Calculated properties

According to GGA-PBE, Sc2RuFe3 (P63/mmc) has a net spin moment of 0.72 μ_B/atom.

At the GW (G0W0@PBE) level, wurtzite ZnTe (P63mc) (2 GPa) shows a calculated minimum direct band gap of 2.448 eV. In the lab, ZnTe (P63mc) shows a band gap of 2.3 eV (nanostructure, micro-photoluminescence of single nanowires at room temperature).

According to PBE+D3(BJ), CaCdI4 (P2/m) has a calculated electronic band gap of 2.29 eV.

According to GGA-PBE, CaC2-type BaO2 ([001], [100] shear strain component = +1.8%) has an average distance from each atom to its closest neighbor of 1.903 Å, a shortest bond length from O to its first coordination sphere of 1.499 Å and a maximum first-shell bond length around oxygen of 1.499 Å.

At the optB86b-vdW level, an isolated sheet of ordered In0.5Ga0.5S (-0.5% equibiaxial in-plane strain) (remark: doubtful) shows an IP of 6.75 eV.

According to PET-OMAD-S (machine-learned potential), HfAlN (Pmn21) has a ΔH_f of -0.81 eV atom⁻¹.

At the MEAM (force field) level, NiCu3 (Pmmm) (ε_biax = -3.6% in the (001) plane) shows a strain energy per atom of 27.04 meV atom⁻¹ and an average in-plane stress (tensile positive) of -10.58 GPa.

At the GGA-PBEsol level, LaYAl2S6 (R32) (ε_biax = +1.2% in the (0001) plane) shows a strain energy per atom of 2.933 meV atom⁻¹ and an average in-plane stress (tensile positive) of 2.043 GPa.